Task: estimate the HSE result for NpH2 (Fm-3m) (+1.6% biaxial strain in the (001) plane) (remark: not the ground state).
Answer: theoretical bandgap 0.00 eV

Q: What does HSE give for Zn$_{7}$S$_{3}$Te$_{4}$ (R3m)?
A: The theoretical bandgap is 1.27 eV.

Task: estimate the WC result for NbRuCoPt (Pmmm) (-1.5% biaxial strain parallel to (001)).
Answer: theoretical bandgap 0.00 eV

Task: estimate the rMS-RPBEl result for beta-vanadia.
Answer: theoretical bandgap 1.70 eV
In the lab, V2O5 (orthorhombic Pmmn) shows an optical gap of 2.08 eV (powder, 300 K, UV-vis diffuse reflectance).

Task: estimate the HSE06+D3(BJ) result for Bi2Te3-type diindium tritelluride (under 1 GPa).
Answer: theoretical bandgap 0.00 eV
When In2Te3 (α, F-43m) at ambient pressure is measured, the band gap is 1.2 eV (0 K).

Task: estimate the HSE result for In$_{4}$AlAs$_{5}$ (Cm) (-0.75% biaxial strain parallel to (100)).
Answer: theoretical bandgap 0.87 eV

Task: estimate the HSE result for Sc2Mo2BC2 (P1).
Answer: theoretical bandgap 0.00 eV

Q: What does GGA-PBEsol give for TiPtAl$_{2}$ (P4/mmm) (lattice fixed to that of TiNiAl$_{2}$)?
A: The theoretical bandgap is 0.00 eV.

Task: estimate the HSE result for Au$_{3}$Si (Pm-3m).
Answer: theoretical bandgap 0.00 eV

Task: estimate the HSE result for InPbBi (Cm).
Answer: theoretical bandgap 0.00 eV

Task: estimate the vdW-DF-C09 result for Hf$_{2}$VS$_{4}$Te$_{2}$ (P3m1).
Answer: theoretical bandgap 0.00 eV

Q: What does PBEsol+DMFT give for Ru$_{4}$CoAl$_{5}$ (P4/mmm)?
A: The theoretical bandgap is 0.00 eV.